First-principles data

AFQMC, under hydrostatic pressure predicts that thenardite-type cadmium orthosilicate (structure from r2SCAN relaxation) (remark: in a supercell of 14 atoms, carried to the infinite crystal by the RPA) has an incompressibility of 121 GPa. In the lab, it shows a bulk modulus of 119.5 GPa (thenardite structure, high-pressure structure refinement).
revPBE+D3 predicts that tetragonal LaCoGe₃ (I4mm) has a magnetic moment per atom of 0.00 μB/atom.
r²SCANh predicts that D024 HfPd₃ (P6₃/mmc) has a mean atomic volume of 15.7 Å³ per atom. Measurements on HfPd3 (P63/mmc) find a volume of 15.57 Å³/atom (diffraction).
optB86b-vdW gives chalcopyrite CdSiAs2 (I-42d) a mean atomic volume of 24.1 Å³ per atom.
revPBE predicts that YGG (yttrium gallium garnet) has an ε_inf of 4.18. In the lab, it shows an electronic permittivity of 3.72 (garnet).
optB86b-vdW predicts that rhombohedral bismuth ferrite has a C33 of 145 GPa, a C44 of 36.9 GPa and a C66 of 44.7 GPa. Experiment gives it a C44 of 40 GPa (by acoustic pump-probe spectroscopy, on a single crystal).
optB88-vdW gives monoclinic MnB₄ (manganese tetraboride) (P2₁/c) an incompressibility of 265 GPa. As measured, it has a bulk modulus of 254 GPa (monoclinic, Peierls-distorted, synchrotron powder X-ray diffraction in diamond anvil cell).
r²SCAN+D3 gives cubic ZnS₂ (zinc disulfide) (Pa-3) a ΔHf of -0.53 eV per atom.
HSE06, corrected for spin-orbit coupling gives ZnSb2O6 (P42/mnm) a calculated electronic band gap of 2.86 eV. In experiments on it, the band gap is 3.31 eV (single crystal, 295 K, UV-vis absorption edge).
PBEsol predicts that beta-ferrous sulfate (remark: in its own antiferromagnetic order) has a magnetic moment per atom of 0.00 μB/atom.
HSE06+D3 predicts that rhombohedral LiBaB₉O₁₅ (R-3c) has a calculated direct gap Eg^dir of 7.48 eV.
optB88-vdW gives monoclinic AuTeI (P2₁/c) an a-axis lattice constant of 7.266 Å, a b of 7.731 Å, a c of 7.449 Å and a unit-cell angle β of 105.95 °. In experiments on it, a = 7.313, b = 7.624, c = 7.255 Å (crystal structure determination, on the paper's own axes).
B3LYP predicts that Ba4Ag3Ge20 (Pm-3n) has a mean atomic volume of 25.4 Å³ per atom. Experiment gives it a volume of 23.59 Å³/atom (diffraction).
PBE+D3 predicts that Co3Al2Si3O12 (Ia-3d) (remark: D3 may have made this false) has an aggregate shear modulus of 86.4 GPa, an E (polycrystalline average) of 222 GPa, an isotropic Poisson ratio ν of 0.287, a C11 of 293 GPa, a C12 of 114 GPa and a C13 of 114 GPa.
r²SCAN0 gives monoclinic Na₂CdGe₂Se₆ (Cc) a calculated direct gap Eg^dir of 3.46 eV.
r²SCAN0 gives orthorhombic PbFeO(BO₃) (Pnma) an aggregate shear modulus of 42.7 GPa, an E (polycrystalline average) of 109 GPa, an isotropic Poisson ratio ν of 0.273, a C11 of 72.6 GPa, a C12 of 46.7 GPa and a C13 of 72.1 GPa.
G₀W₀@PBE gives zinc-blende CdTe (F-43m) (on the r2SCAN+rVV10 structure) a calculated electronic band gap of 1.48 eV. In the lab, it shows a band gap of 1.4 eV (zincblende).
r²SCAN-L gives defect chalcopyrite zinc gallium selenide a mean atomic volume of 24.4 Å³ per atom.
r²SCAN+D3 predicts that anosovite-type tantalum(V) nitride has an a-axis lattice constant of 3.866 Å, a b of 10.237 Å and a c of 10.269 Å. In experiments on Ta3N5 (Cmcm), a = 3.893, b = 10.264, c = 10.264 Å (diffraction, on the paper's own axes).
an optimally tuned hybrid with spin-orbit coupling gives Zn3P2S8 (P-4n2) (on the r2SCAN structure) a calculated direct gap Eg^dir of 4.13 eV. Measurements on Zn3P2S8 (P-4n2) find a band gap of 3.12 eV (optical).
PBEsol gives cubic praseodymium dihydride a mean atomic volume of 13.8 Å³ per atom. Measurements on it find a volume of 13.99 Å³/atom (diffraction).
r2SCAN predicts that trigonal BaCu₂GeS₄ (P3₁21) has a mean atomic volume of 21.8 Å³ per atom. Measurements on BaCu2GeS4 (P31) find a volume of 21.65 Å³/atom (diffraction).
r2SCAN predicts that rock salt ytterbium monoselenide has a mean atomic volume of 24.7 Å³ per atom. When it is measured, the volume is 22.67 Å³/atom (diffraction).
CAM-B3LYP gives orthorhombic NdFeO₃ (neodymium orthoferrite) (Pnma) (geometry: r2SCAN+U) (remark: 4f levels left out) a calculated electronic band gap of 6.72 eV. In experiments on it, the optical gap is 2.06 eV (orthorhombic).
HSE06 gives Ru3Sn7 (Im-3m) a ΔHf of -0.28 eV per atom.
r²SCAN+rVV10, corrected for spin-orbit coupling gives BiMg2VO6 (Pnma) a ΔHf of -2.48 eV per atom.
BEEF-vdW predicts that scheelite-type barium molybdate (I4₁/a) has a C33 of 72.4 GPa, a C44 of 24.7 GPa and a C66 of 27.1 GPa.
HSE06 gives Y₃Sc₂Al₃O₁₂ garnet (structure from r2SCAN relaxation) a calculated electronic band gap of 6.11 eV. In the lab, it shows a band gap of 6.0 eV (garnet, 298 K).
BLYP gives tetragonal BaCuSeF (P4/nmm) an a-axis lattice constant of 4.343 Å and a c of 9.432 Å. When it is measured, a = 4.239, c = 9.122 Å.
HSEsol gives trirutile magnesium tantalate a mean atomic volume of 11.2 Å³ per atom. As measured, MgTa2O6 (P42/mnm) has a volume of 11.38 Å³/atom (diffraction).
r²SCAN+U gives layered LiCoO2 (R-3m) an a-axis lattice constant of 2.807 Å and a c of 14.002 Å. Experimentally, LiCoO2 (R-3m) has a = 2.814, c = 14.052 Å (α-NaFeO2 type).
PBE0 gives trigonal magnesium bismuthide a mean atomic volume of 27.8 Å³ per atom.